Computed values

With hybrid DFT (HSE06), we obtain for a (001)-oriented surface of cubic vanadium (space group Pm-3n) (6.5 Å thick film) a work function of 4.35 eV. As measured, V (Im-3m) has a work function of 4.3 eV.
With hybrid DFT (HSE06), we obtain for a (10-10) film of Cu3Ca2 (~11 Å thick, outermost Ca replaced by Li) a work function of 3.44 eV.
Calculations on a (110)-oriented surface of tetragonal CuCo4 (space group I4/m) (11.7 Å thick film) with hybrid DFT (HSE06) yield a work function of 4.08 eV.
Calculations on a (100) film of AgCu4Al2 (about 8 Å thick (on the ordered crystal's own axes), with Ir for the outermost Ag) with HISS yield a work function of 4.35 eV.
With DFT (PBEsol), we obtain for a (010)-oriented surface of monoclinic MoTa2HfC4 (space group C2/m) (6.3 Å thick film) a work function of 4.11 eV.
With HSE12, we obtain for a (001)-oriented surface of orthorhombic Ag3Au4La2 (space group Fmmm) (21.7 Å thick film) a work function of 3.70 eV.
With MS0, we obtain for a (100)-oriented surface of tetragonal AlCuCa (space group I4/mmm) (8.6 Å thick film) a work function of 3.32 eV.
Calculations on the (11-20) surface of Mo4C3 (space group R3m) (4.5 Å film) with hybrid DFT (HSE06) yield a work function of 4.12 eV.
With r2SCAN+SOC, we obtain for a (11-20)-oriented surface of trigonal Sn4CuAuCo2 (space group P-3m1) (10.1 Å thick film) a work function of 4.58 eV.
With r2SCAN+SOC, we obtain for the (0001) surface of Pt3AuSb8 (space group R-3) (11.3 Å film) a work function of 4.43 eV.
With DFT (PBEsol), we obtain for the (001) surface of CaPd4Ge2 (space group P42/mnm) (7.7 Å film) a work function of 4.15 eV.
Calculations on a (001)-oriented surface of tetragonal Cu3Ag2 (space group I4/mmm) (8.7 Å thick film) with DFT (PBEsol) (remark: doubtful) yield a work function of 4.49 eV.
With DFT (r2SCAN), we obtain for the (010) surface of Y6CSe3S2 (space group C2/m) (11.6 Å film) a work function of 2.72 eV.
Calculations on a (11-20)-oriented surface of rhombohedral InHf2N (space group R3m) (4.8 Å thick film) with DFT (PBEsol) yield a work function of 3.68 eV.
With DFT (r2SCAN), we obtain for a (10-10)-oriented surface of hexagonal Co3Ti2Si (space group P63/mmc) (4.1 Å thick film) a work function of 4.14 eV.
Calculations on a (100)-oriented surface of tetragonal ZnRh2Ir (space group I-4m2) (5.7 Å thick film) with DFT (PBEsol) yield a work function of 5.11 eV.
Calculations on a (001)-oriented surface of monoclinic CuAgCo (space group C2/m) (13.5 Å thick film) with hybrid DFT (HSE06) yield a work function of 4.03 eV.
With mBEEF, we obtain for a (110)-oriented surface of tetragonal PtZr2Mg (space group P4mm) (4.7 Å thick film) a work function of 3.72 eV.
Calculations on a (110)-oriented surface of tetragonal Al2AgV (space group P4/mmm) (3.9 Å thick film) with r2SCAN+D3(BJ)-ATM yield a work function of 4.20 eV.
With r2SCAN+D4, we obtain for a (100)-oriented surface of tetragonal AlZn2Cu (space group I4/mmm) (5.6 Å thick film) a work function of 4.51 eV.
Calculations on a (001)-oriented surface of orthorhombic AlPtSc (space group Pnma) (3.8 Å thick film) with HSE12s+SOC yield a work function of 3.15 eV.
Calculations on a (010) film of BiTlRbCs (film thickness ~9 Å, plane indexed on the ordered lattice, K replacing the outermost Rb atoms) with rev-vdW-DF2 yield a work function of 2.44 eV.
With vdW-DF3-opt1, we obtain for a (100)-oriented surface of monoclinic Sn2InAu8 (space group C2/m) (22.1 Å thick film) a work function of 4.69 eV.
With MS-PBEl, we obtain for a (10-10)-oriented surface of trigonal WTaN (space group P31m) (18.0 Å thick film) a work function of 4.10 eV.